Simulation summary

| Compound | Symmetry | Case | Functional | Remark | Calculated band gap E$_{g}$ [eV] | experiment |
|---|---|---|---|---|---|---|
| SrMgO$_{2}$ | P4/mmm | - | GGA-PBEsol | - | 1.86 | - |
| Mo$_{3}$NbN$_{4}$ | P4/mmm | - | PW91 | - | 0.00 | - |
| VWCN | P3m1 | - | GGA-PBEsol | - | 0.00 | - |
| GaAl$_{2}$N$_{3}$ | I4/mmm | under biaxial strain of -1.5% in the (100) plane | DFT-LDA | - | 2.70 | GaAl2N3 (alloy, P63mc): band gap = 4.87 eV (film, optical transmittance and reflectance) |
| In$_{3}$AlSb$_{4}$ | P-4m2 | - | GGA-PBE | - | 0.00 | - |
| cubic BAs | - | - | GW (G0W0@PBEsol) | - | 1.75 | band gap = 1.82 eV (cubic (zinc blende), single crystal, 300 K, UV-visible absorption) |
| defect chalcopyrite CdGa$_{2}$S$_{4}$ | I-4 | - | HSE03 | - | 3.18 | band gap = 3.44 eV (single crystal, photoelectric measurements) |
| marcasite-type RuAs2 | Pnnm | - | GGA-PBE | - | 0.44 | optical gap = 0.8 eV (powder, 295 K, approximate, diffuse reflectance) |
| TiSiO$_{4}$ | I-4m2 | - | RPBE | doubtful: the cell's symmetry or starting geometry may have kept it from a lower structure | 4.12 | - |
| KYO2 | R-3m | on the lattice of KLaO2 | HSE06 hybrid DFT | - | 4.69 | - |
| NaBr | Fm-3m | at the lattice parameters of NaCl | GW (G0W0@PBE) | - | 7.40 | unstrained NaBr (rock-salt, Fm-3m): band gap = 7.5 eV (approximate) |
| AlInSb$_{2}$ | P-4m2 | - | PBEsol0 | - | 1.86 | - |